Q: What does PBEsol give for V_F^0 (site 1 of 2) in lithium hexafluoromanganate(IV) (space group P42/mnm) (periodic cell with 36 atoms) (remark: doubtful)?
A: The highest spin moment of any atom is 3.557 μ_B.

Q: What does r2SCAN give for Fe2Co4InSb (space group R-3m)?
A: The highest spin moment of any atom is 3.195 μ_B.

Q: What does optB88-vdW give for Sr2LaRuO6 (space group R-3)?
A: The highest spin moment of any atom is 1.896 μ_B.

Task: estimate the r2SCAN result for a (001) film of MgMnGe (about 13 Å thick, with Cd for the outermost Mg).
Answer: highest spin moment of any atom 2.772 μ_B

Task: estimate the HSE03 result for Nb4CrN5(001) surface (space group I4/mmm) (thickness t = 11.0 Å) (remark: not the ground state).
Answer: highest spin moment of any atom 2.576 μ_B

Task: estimate the r2SCAN result for P_i^0 in GaAl5P3As3 (space group P3m1) (periodic cell with 48 atoms) (remark: doubtful).
Answer: highest spin moment of any atom 0.173 μ_B

Task: estimate the PBEsol result for CaFeP2O7 (space group P-1).
Answer: highest spin moment of any atom 3.361 μ_B

Task: estimate the PBE+U result for manganese selenide (space group R-3m).
Answer: highest spin moment of any atom 4.540 μ_B

Q: What does PBE+D3(BJ) give for B substituting for Be in α-BeI2 (space group Ibam) (10% B)?
A: The highest spin moment of any atom is 0.309 μ_B.

Q: What does PBE give for europium digermanide(11-20) surface (space group P6/mmm) (thickness t = 4.4 Å)?
A: The highest spin moment of any atom is 6.552 μ_B.

Task: estimate the r2SCAN+rVV10 result for theophrastite (H2NiO2).
Answer: highest spin moment of any atom 1.686 μ_B
As measured, it has an ordered moment of 2 μB (beta, brucite type, powder, for Ni, neutron diffraction).

Task: estimate the HSE06 result for BaSrMn2O6 (space group P-6m2) (remark: not the ground state).
Answer: highest spin moment of any atom 2.920 μ_B

Task: estimate the rev-vdW-DF2 result for a sheet of MnBi2S4 (space group R-3m) (2 layers).
Answer: highest spin moment of any atom 4.267 μ_B

Task: estimate the r2SCAN result for Vac_V^0 (site 1 of 2) in YInV2O8 (space group I-4) (periodic cell with 24 atoms) (remark: doubtful).
Answer: highest spin moment of any atom 0.935 μ_B

Task: estimate the rev-vdW-DF2 result for a 2D slab of TiFeCl6 (space group R3) (1 monolayer).
Answer: highest spin moment of any atom 3.558 μ_B

Q: What does r2SCAN give for Bi_Sn in SnSiO4 (space group Cmmm) (sublattice concentration 1/8)?
A: The highest spin moment of any atom is 0.136 μ_B.

Task: estimate the TPSS result for Na5MnO4 (space group Pmn21).
Answer: highest spin moment of any atom 3.422 μ_B

Q: What does r2SCAN+rVV10 give for gadolinium aluminate (space group R-3c)?
A: The highest spin moment of any atom is 6.758 μ_B.
Measurements on GdAlO3 (Pnma) find an ordered moment of 6.1 μB (for Gd, below 0.83 of the Néel temperature, neutron diffraction).

Q: What does PBE+U give for iron(III) niobate (space group F222)?
A: The highest spin moment of any atom is 4.134 μ_B.

Q: What does r2SCAN give for the (100) surface of YCrO3 (space group Pnma) (5.6 Å film) (remark: not the ground state)?
A: The highest spin moment of any atom is 2.807 μ_B.

Task: estimate the PBEsol result for F substituting for O (site 5 of 5) in Al2GeSiO7 (space group Cm) (3.57% F) (remark: doubtful: differences from other cells or methods may come from unequal k-meshes, smearings or other settings).
Answer: highest spin moment of any atom 0.160 μ_B

Q: What does rev-vdW-DF2 give for MnNiP2S6 (space group C2)?
A: The highest spin moment of any atom is 4.065 μ_B.

Task: estimate the PBE+D3 result for a neutral Al vacancy (next to 1 Al and 3 S) in Al2SeS (space group P-6m2) (under +1.5% of biaxial strain in the (0001) plane (on the ordered crystal's own axes), 32-atom cell).
Answer: highest spin moment of any atom 0.068 μ_B

Task: estimate the PW91 result for a 2D slab of chromium(III) chloride.
Answer: highest spin moment of any atom 3.006 μ_B

Task: estimate the HSE06 result for MnSbSe2I (space group C2/m).
Answer: highest spin moment of any atom 4.473 μ_B

Q: What does r2SCAN give for N_O (site 3 of 6) in TaVO5 (space group Pmm2) (5% N substitution) (remark: doubtful)?
A: The highest spin moment of any atom is 0.601 μ_B.

Q: What does r2SCAN give for CoZn3O4 (space group Pm)?
A: The highest spin moment of any atom is 2.367 μ_B.

Task: estimate the PBE result for BaSrCu4B4O12 (space group I422) (remark: not the ground state; doubtful).
Answer: highest spin moment of any atom 0.583 μ_B and mixing enthalpy with respect to I4/mcm SrCu2B2O6 and I4/mcm BaCu2B2O6 1.529 meV per atom

Q: What does r2SCAN give for NaRuO2(11-20) surface (space group R-3m) (thickness t = 4.7 Å)?
A: The highest spin moment of any atom is 1.420 μ_B.

Q: What does PBE give for the (110) surface of VNiSi (space group F-43m) (9.6 Å film)?
A: The highest spin moment of any atom is 0.000 μ_B.

Task: estimate the WC result for a 2D slab of manganese(II) iodide (space group P-3m1) (3 monolayers) (remark: not the ground state).
Answer: highest spin moment of any atom 4.479 μ_B

Task: estimate the r2SCAN+rVV10 result for SrFe2P4O14 (space group P-1) (remark: not the ground state).
Answer: highest spin moment of any atom 3.989 μ_B